Crystal; Space group; System; experiment; Theory; Remark; Result
HgSnS2; -; sheet; -; DFT (PBE); -; "average nearest-neighbor distance 2.583 angstrom; vertical distance between the top and bottom atoms 4.900 angstrom; cell length a 4.151 angstrom; average Hg-site bond length (3 nearest neighbors) 2.479 angstrom"
ordered In₀.₅Ga₀.₅Se; P3̄m1; +2.4% biaxial strain in the (0001) plane; -; PET-OMAD-S+D3(BJ) (machine-learned potential); -; average volume per atom 26.0 Å3/atom
ScAlO₃; R3c; -; ScAlO3 (Pnma): volume 9.30 Å³/atom (diffraction); DFT (r2SCAN); -; average volume per atom 9.8 Å3/atom
ReMoN₂O₂; Pc; at 2 GPa; -; DFT (LDA); -; electronic density of states near the Fermi level (within about 0.4 eV) 0.319 states/eV per atom
TiNbCu4Al2; P4/mmm; -; -; revTPSS; doubtful: it includes the strain energy of another functional's geometry; formation energy from the elements -0.19 eV atom⁻¹
RuCo₄Si₁₀; R3̄m; -3% uniaxial strain along [0001]; -; DFT (PBE); -; "cell length a 3.825 angstrom; lattice constant c 46.71 angstrom; D_calc 5.198 g/cc; average nearest-neighbor distance 2.296 angstrom; shortest Ru–neighbor distance in the first coordination shell 2.429 angstrom; distance from Ru to its farthest first-shell neighbor 2.494 angstrom"
SnW2MoS8; P3m1; -2% uniaxial strain along [11-20]; -; r2SCAN+D3(BJ); -; average volume per atom 18.7 Å3/atom
Cd₃SeTe₂; C222; -; -; DFT (PBE); -; average volume per atom 30.0 Å3/atom
Sc₂GaN₃; C2/m; on the lattice of Sc2InN3; -; DFT (PBE); -; "average nearest-neighbor distance 2.252 angstrom; average Ga-site bond length (6 nearest neighbors) 2.274 angstrom"
cubic KTaO₃; -; +2% biaxial strain in the (001) plane; unstrained KTaO3 (perovskite type, Pm-3m): density 7.013 g/cm³ (X-ray cell volume); DFT (PBE); -; "D_calc 6.589 g/cc; average nearest-neighbor distance 2.196 angstrom; shortest Ta–neighbor distance in the first coordination shell 2.000 angstrom; distance from Ta to its farthest first-shell neighbor 2.055 angstrom; lattice strain Δd/d0 of the (001) planes -0.684 %"
Co₅AgCu₂; Pm; -; -; DFT (PBE); -; calculated band gap 0.00 eV
Ni4Hg3Sn3; P2/m; +1.5% biaxial strain in the (001) plane, other dimensions held; -; DFT (PBE); -; calculated band gap 0.00 eV
10H-SiC; P3m1; -; SiC (phase not stated): band gap 3.26 eV; DFT (PBEsol); -; calculated band gap 1.89 eV
GeSiO4; P321; -; -; SCAN; -; electron effective mass m* 0.57 mₑ
CdPtAgGa; F-43m; -; -; DFT (PBEsol); -; "D_calc 12.25 g/cc; average nearest-neighbor distance 2.775 angstrom; cell length a 6.408 angstrom; average Cd-site bond length (8 nearest neighbors) 2.775 angstrom"
Au₄AgPdSn₆; P3m1; -; -; PET-OMat-S (machine-learned potential); -; "elastic stiffness coefficient c44 23.05 GPa; Poisson's ratio νH in the Hill approximation 0.393; speed of sound (longitudinal, polycrystalline) 2.973 km s⁻¹; polycrystalline transverse sound velocity 1.248 km s⁻¹; θD from the mean sound velocity 147.0 K"